DFT results

In3P2As (C2/m) | HSE12 | calculated bandgap energy 1.22 eV
ordered Zn0.5Hg0.5S0.25Te0.75 (R3m) | MACE-MPA-0 (machine-learned potential) | single-crystal elastic constant C44 14.98 GPa | Poisson's ratio from the Hill-averaged bulk and shear moduli 0.320 | polycrystalline longitudinal elastic wave velocity v_l 3.176 km/s | v_t (polycrystal) 1.635 km/s | θ_D from elastic constants 173.9 K
ordered SnS0.25Se0.75 (R-3m) | DFT (PBEsol) | volume per atom 25.6 Å³ per atom
MnTa2 (I4/mmm) | DFT (PBEsol) (remark: without LO-TO splitting) | ω_max(Γ) 260 cm⁻¹
SnGe2 (P-3m1), -0.5% biaxial strain in the (0001) plane | r2SCAN meta-GGA | a-axis length 4.212 Å | c-axis lattice parameter 10.40 Å | density 5.489 g/cm3 | mean nearest-neighbour distance 2.509 Å | d_min(Ge–first shell) 2.459 Å | d_max from Ge to its first coordination shell 2.609 Å
Au2HgGeTe4 (I-42m) | DFT (PBEsol) | volume per atom 31.0 Å³ per atom
KCuO (I4/mmm) | MACE-MPA-0 (machine-learned potential) | volume per atom 20.6 Å³ per atom [observed: volume 19.82 Å³/atom (diffraction)]
Ta4Te5Se3 (Cm) | rVV10 | volume per atom 26.3 Å³ per atom
YPdP (P63/mmc) | HSE06 hybrid DFT | lowest Γ-point phonon frequency excluding acoustic modes (imaginary reported as negative) 46.34 cm⁻¹
PbPdF6 (R-3), +2% biaxial strain in the (0001) plane, other dimensions held | r2SCAN meta-GGA | low-frequency dielectric constant 10.0
SnCdLi2Br6 (R3) | r2SCAN meta-GGA | low-frequency dielectric constant 17.3
Sr4Zn2SbAsBi2 (Cm) | N12 | formation energy from the elements -0.61 eV per atom
ordered Ge0.75Si0.25 (P3m1) | DFT (PBEsol) (remark: doubtful: the gap is so narrow that the bands may be crossed or inverted) | calculated direct gap E_g,dir 0.058 eV
ZrMgN2 (R-3m) | MACE-MPA-0+D3(BJ) (machine-learned potential) | volume per atom 11.3 Å³ per atom
TlAgGeH6 (P312) | SevenNet-l3i5 (machine-learned potential) | formation energy from the elements 0.37 eV per atom
ZrNBr (R-3m) | GW (G₀W₀@r2SCAN) | calculated direct gap E_g,dir 3.020 eV
PrFe2SiGe (Cmcm) | DFT (PBEsol) | density of states N(E) averaged over approximately E_F ± 0.2 eV 1.348 states/eV per atom | spin polarization near the Fermi level 56.06 % | largest local magnetic moment (spin contribution) 1.903 μ_B
AgTi2 (I4/mmm), -1.5% uniaxial strain along [001] | SevenNet-l3i5 (machine-learned potential) (remark: without LO-TO splitting) | ω_max(Γ) 273 cm⁻¹
Ag2SnTe3 (Cmc21) | AM05 (remark: doubtful: it includes the strain energy of another functional's geometry) | formation energy from the elements -0.09 eV per atom
AuTiZr2 (P4/mmm), +1.6% biaxial strain in the (100) plane | HSE06 hybrid DFT (remark: doubtful) | mean magnitude of the group velocity on the Fermi surface 2.984 10⁵ m/s
ZnLaSi (P-6m2) | OFR2 | volume per atom 22.0 Å³ per atom
Nb2CuSn (P4/mmm) | DFT (PBEsol) | ρλ figure of merit for basal-plane transport 12.34 10⁻¹⁶ Ω m² | ρλ figure of merit for c-axis transport 13.11 10⁻¹⁶ Ω m² | Poisson's ratio from the Hill-averaged bulk and shear moduli 0.386
AuPt5 (P4/mmm) | r2SCAN meta-GGA | lowest Γ-point phonon frequency excluding acoustic modes (imaginary reported as negative) 42.41 cm⁻¹
ZnBe4Se5 (I-4m2) | r2SCAN meta-GGA | low-frequency dielectric constant 8.0